Computed values

AgHg₂InTe₄ (I4̄) by HSEsol → computed band gap 0.42 eV
ZrOS (Pmmn) by GGA-PBE → computed band gap 2.08 eV
HgMnF₆ (R3̄) by r²SCAN+U → magnetic moment per atom 0.38 μB/atom
LiAlSCl₂ (Cc) by r²SCAN → average volume per atom 23.4 Å3/atom
melilite-type Y₂Be₂SiO₇ by r²SCAN → magnetic moment per atom 0.00 μB/atom
NaPt3B2 (P6/mmm) by r²SCAN → ρ_calc 12.42 g cm⁻³, cohesive energy per atom 5.42 eV per atom, density of states at the Fermi level 0.232 per eV per atom
Cs₂RbAuGe₄ (Pmn2₁) by r²SCAN+rVV10 → ρ_calc 5.06 g cm⁻³, E_compound − E_competing phases 1 meV per atom, cohesive energy per atom 3.13 eV per atom
Sc₂CS (R3̄m) by r²SCAN+rVV10 → average volume per atom 15.1 Å3/atom
FeCo3AlSi (Immm) by r²SCAN → average volume per atom 11.0 Å3/atom
CaRe₄Al₈ (I4/mmm) by r²SCAN → magnetic moment per atom 0.00 μB/atom
Cs₂FeO(AsO₄) (Ama2) by HSE → Eg^HSE06 4.19 eV
TlPb₇Cl₁₅ (R3m) by r²SCAN+rVV10 → average volume per atom 29.9 Å3/atom
KTl2GaF6 (R-3) by r²SCAN+rVV10 → ρ_calc 6.34 g cm⁻³, cohesive energy per atom 4.03 eV per atom
TeO₂ (P4₂/mbc) by HSE → computed minimum direct energy gap 4.90 eV, computed SOC-corrected band gap 4.83 eV, ρ_calc 5.22 g cm⁻³, E_compound − E_competing phases 53 meV per atom [lab value: TeO2 (alpha-TeO2 (paratellurite), P41212): smallest direct gap 3.79 eV (powder, diffuse reflectance spectroscopy); TeO2 (amorphous): optical gap 3.79 eV (UV optical absorption); TeO2 (paratellurite, P41212): density 5.9 g/cm³ (single crystal, 293 K)]
EuSO4 (Cmcm) by GGA-PBE → magnetic moment per atom 1.17 μB/atom
Cs4Cu4Se5 (C2/m) by r²SCAN → magnetic moment per atom 0.02 μB/atom